Calculated properties

Formula, Space group, Case, Theory, Result, lab value
Al2 Mg1 Pt9, P3̄m1, keeping the Pt₉Al₂Ga lattice, r²SCAN, electronic DOS in a window of about ±0.4 eV centered on the Fermi energy 0.609 states/eV per atom, -
Ag1 Au10 Zn1, C2/m, -, BEEF-vdW, electronic DOS in a window of about ±0.4 eV centered on the Fermi energy 0.294 states/eV per atom; energy relative to the composition-weighted average of Au₅Ag and Au₅Zn in their Cmmm forms -0.201 meV per atom, -
Au3 In1, Pm3̄m, -, PBEsol, cell volume per atom 17.9 Å3/atom, Au3 In1 (Pmmn): volume 17.98 Å³/atom (diffraction)
SrCaRh2Zn, Imm2, -, r²SCAN, ρ 6.242 g/cm^3; mean NN distance 2.751 Å; a 4.122 Å; cell length b 5.743 Å; lattice parameter c 8.965 Å; avg. NN distance at the Rh site (10 neighbors) 2.924 Å, -
Au2 C1, P6₃/mmc, -, HSE06, lowest optical-branch frequency at the BZ center (negative for an imaginary mode) -37.06 cm⁻¹, -
Ag2 Al3 Ni1, P4/mmm, -, r²SCAN, ρλ along the c-axis 19.23 10⁻¹⁶ Ω m², -
Ni4 Pd1 Pt1, F4̄3m, keeping the MnPdNi₄ lattice, WC, electronic DOS in a window of about ±0.2 eV centered on the Fermi energy 1.704 states/eV per atom; near-EF spin polarization -66.91 %; largest local magnetic moment (spin contribution) 0.658 Bohr magnetons, -
Al2 Ca2 Se5, P3̄m1, -, rVV10, lowest optical-branch frequency at the BZ center (negative for an imaginary mode) 37.47 cm⁻¹, -
Ba₂P₂O₇ (dibarium diphosphate), C2/m, -, LDA, mean electronic dielectric constant ε∞ 2.799; directionally averaged long-wavelength refractive index 1.673, -
CdSc3Ag2, P4/mmm, -, PBEsol, lowest optical-branch frequency at the BZ center (negative for an imaginary mode) 76.71 cm⁻¹, -
Ge2 In3 Sb3 Sn1, R3, -, vdW-DF3-opt1, formation energy from the elements 0.03 eV per atom, -
Ni1 O2 Rb2, I4/mmm, -, BEEF-vdW, cell volume per atom 24.5 Å3/atom, volume 22.82 Å³/atom (diffraction)